DFT results

MgCd2ZnO4 (P3m1) (-3% biaxial strain in the (0001) plane) was studied in MACE-MPA-0+D3(BJ) (machine-learned potential), where its mean atomic volume equals 13.7 Å³ per atom. Within PBEsol, MnFe₆Pt₂Pd intermetallic (P4mm, #99) (+0.5% uniaxial strain along [001]) is found to have an average Poisson strain of -0.208 %. Ge₂BiSbSe₅ (R3m, #160) (+0.5% biaxial strain in the (0001) plane) was studied in rev-vdW-DF2, where its strain component in the direction normal to (0001) equals -0.403 %. SnSSe (P3m1) (-1.6% biaxial strain in the (0001) plane) was studied in PBE+D3(BJ), where its strain energy equals 5.592 meV/atom and its mean in-plane stress (negative in compression) equals -2.286 GPa. Ga₂Se₂Te (R3m, #160) was studied in LDA, where its D(E) averaged from about 0.2 eV below to about 0.2 eV above EF equals 0.309 states/eV per atom. Within PBE, AuBiSn₂O₆ (gold bismuth tin oxide) (Pmm2, #25) is found to have an electron effective mass of 0.65 m₀. Within r2SCAN, Ba₂OsAlSe₆ (barium osmium aluminum selenide) (Fm3̄m, #225) is found to have a formation energy of -0.94 eV/atom. Within r2SCAN, SrMn₂Sb₂O₇ (R32, #155) is found to have a max. atomic spin moment ms of 3.780 μB. Within PBE, CSi₃O₈ (Fmm2, #42) is found to have a mass density of 1.971 g/cm³, a mean distance to the closest neighbouring atom of 1.513 angstrom, a length of lattice vector a of 5.058 angstrom, a unit-cell parameter b of 12.47 angstrom, a c of 11.98 angstrom and a mean bond length between the C site and its 4 nearest neighbours of 1.383 angstrom. Within GW (G0W0 from LDA), WMoS₃Se (P3m1, #156) (+1% biaxial strain in the (0001) plane, other dimensions held) (remark: doubtful) is found to have a computed band-gap energy of 1.20 eV. Measurements on ZnS (8-layer polytype, P63mc) find a volume of 19.71 Å³/atom (diffraction). 6H-ZnS (P6₃mc, #186) was studied in rVV10, where its mean atomic volume equals 20.3 Å³ per atom. ThSn₃ intermetallic (Pm3̄m, #221) (on the lattice of ThRh3) was studied in PBEsol (remark: doubtful), where its D(E) averaged from about 0.2 eV below to about 0.2 eV above EF equals 0.621 states/eV per atom and its Fermi-surface average of vF equals 6.095 10⁵ m/s.